Q: What does PET-OMAD-S (machine-learned potential) give for fluorite-type PtSn2 (Fm-3m) (remark: without LO-TO splitting)?
A: The highest zone-center phonon frequency is 142 cm⁻¹.

Q: What does PBEsol give for Li2CAs2 (#139) (remark: without LO-TO splitting)?
A: The highest zone-center phonon frequency is 1041 cm⁻¹.

Q: What does PBE+D2 give for L12 scandium trialuminide (#221) (remark: without LO-TO splitting)?
A: The highest zone-center phonon frequency is 315 cm⁻¹.

Task: estimate the PBEsol result for LiGaSb (P63/mmc) (remark: without LO-TO splitting).
Answer: highest zone-center phonon frequency 318 cm⁻¹

In experiments on NbAs (I41md), the highest zone-centre phonon is 268.2 cm⁻¹ (non-centrosymmetric body-centred tetragonal (NbAs type), single crystal, 300 K, polarized micro-Raman).
Q: What does PET-OMAD-S (machine-learned potential) give for NbAs (niobium arsenide) (#109) (remark: without LO-TO splitting)?
A: The highest zone-center phonon frequency is 271 cm⁻¹.

Task: estimate the PBE result for AlB2-type zirconium diboride (remark: without LO-TO splitting).
Answer: highest zone-center phonon frequency 772 cm⁻¹

Task: estimate the PBEsol result for Hf2TaWN2 (#99) (remark: without LO-TO splitting).
Answer: highest zone-center phonon frequency 529 cm⁻¹

Task: estimate the r2SCAN result for Ag2CuSn (#119) (remark: without LO-TO splitting).
Answer: highest zone-center phonon frequency 157 cm⁻¹

Q: What does PET-OMAD-S (machine-learned potential) give for InAl2N2Sb (#119) (remark: without LO-TO splitting)?
A: The highest zone-center phonon frequency is 583 cm⁻¹.

Q: What does MACE-MPA-0 (machine-learned potential) give for ScInN2 (P-4m2) (remark: without LO-TO splitting)?
A: The highest zone-center phonon frequency is 571 cm⁻¹.

Task: estimate the BLYP result for rock-salt lanthanum phosphide (#225) (remark: without LO-TO splitting).
Answer: highest zone-center phonon frequency 142 cm⁻¹

Q: What does PBEsol give for hexagonal NiSe (P63/mmc) (remark: without LO-TO splitting)?
A: The highest zone-center phonon frequency is 232 cm⁻¹.